First-principles data

At the PBEsol level, NaBaBi (F-43m) shows a bulk modulus B of 22 GPa.

According to LDA, HfSeHI (Cm) has an atomic volume of 19.2 Å3/atom.

At the HSE06+D3(BJ) level, SbGaTe3 (P21/m) shows an atomic volume of 30.3 Å3/atom.

According to PBEsol, MoRu (Pmma) (fixed MoPt cell) has a density of states N(E) averaged over approximately E_F ± 0.2 eV of 1.339 states/eV per atom.

At the PBEsol level, NaAgCdSnS4 (I-4) shows a bulk modulus B of 47 GPa.

At the MACE-MPA-0 (machine-learned potential) level, BaBePH (P3m1) shows a Voigt–Reuss–Hill shear modulus of 34.19 GPa, a Hill-averaged Young's modulus of 83.28 GPa, an elastic constant C11 of 108.0 GPa, an elastic constant C12 of 37.28 GPa, an elastic constant C13 of 26.75 GPa and an elastic constant C33 of 63.65 GPa.

At the PBEsol level, Rb4ClBr3 (Pm-3m) (under uniaxial strain of -2.4% in the [110] direction) shows a strain energy per atom of 0.975 meV atom⁻¹ and a longitudinal stress in uniaxial tension (+) or compression (−) of -0.331 GPa.

At the PBEsol level, BaPbCl4 (P4/mmm) shows a hole eff. mass (directional harmonic avg.) of 1.398 m_e, a Voigt–Reuss–Hill shear modulus of 12.31 GPa, a Hill-averaged Young's modulus of 33.34 GPa, an elastic constant C11 of 54.83 GPa and an elastic constant C12 of 34.13 GPa.

At the HSE06 level, HfSiSe4 (I41/amd) shows a calculated bandgap of 1.59 eV.

According to SevenNet-0 (machine-learned potential), YZn3As3 (P63/mmc) (remark: without LO-TO splitting) has a highest phonon wavenumber at q = 0 (without LO–TO splitting) of 247 cm^-1.

At the WC level, half-Heusler TiCoAs (P = 16 GPa) shows a calculated bandgap of 1.41 eV.

At the HSE06+D3(BJ) level, Ga4Br3Cl (Cm) shows an atomic volume of 27.8 Å3/atom.

At the optB88-vdW level, In2Ga5AlP8 (P3m1) shows a CBM effective mass of 0.16 m_e.

At the PBEsol level, Sc2ZrAl6 (P6/mmm) (remark: without LO-TO splitting) shows a highest phonon wavenumber at q = 0 (without LO–TO splitting) of 414 cm^-1.

According to HSE06, ZrGaAl2 (I4/mmm) (at 10 GPa) has a density of states N(E) averaged over approximately E_F ± 0.2 eV of 0.246 states/eV per atom and an average Fermi velocity of 8.159 10⁵ m/s.

According to PBEsol, Mg2ScTi3C2Sn2 (Fmmm) has a bulk modulus B of 120 GPa.

At the Stillinger-Weber (force field) level, Cd2HgZn3S6 (P3m1) (biaxial ε_∥ = -1%, (10-10) plane) shows a strain energy per atom of 2.036 meV atom⁻¹ and an average of the two in-plane principal stresses (tension taken as positive) of -1.486 GPa.

According to r2SCAN+rVV10+SOC, Na2PbSnCl6 (R3) has an atomic volume of 27.7 Å3/atom.

When Mg3BN3 (P63/mmc) is measured, the volume is 12.46 Å³/atom (diffraction). According to LDA, Mg3BN3 (P4/mmm) has an atomic volume of 10.5 Å3/atom.

According to PBEsol, PbCd3Se2S2 (C2) (+1.5% shear deformation between [001] and [010]) has a strain energy per atom of 0.218 meV atom⁻¹ and a tangential stress of 0.165 GPa.

Experimentally, BaSi2 (Pnma) has a smallest direct gap of 1.39 eV (film, 500 nm, 295 K, direct absorption edge from photocurrent spectrum). At the PBEsol level, orthorhombic BaSi2 (Pnma) (+1.6% biaxial strain in (010), no Poisson relaxation) shows a calculated lowest direct bandgap of 0.812 eV.

According to BEEF-vdW, Rb2AuAgSe2 (C2/m) has an isotropic aggregate V_S of 1.104 km/s and a Debye characteristic temperature from elastic data of 108.7 K.

As measured, SiO2 (P42/mnm) at ambient pressure has an optical gap of 8.75 eV (single crystal, 290 K, optical absorption threshold). According to PBEsol, α-quartz SiO2 (P = 12 GPa) has a calculated lowest direct bandgap of 6.394 eV.

According to PET-OMAD-S (machine-learned potential), MgAg2SiS4 (P-42m) (remark: without LO-TO splitting) has a highest phonon wavenumber at q = 0 (without LO–TO splitting) of 484 cm^-1.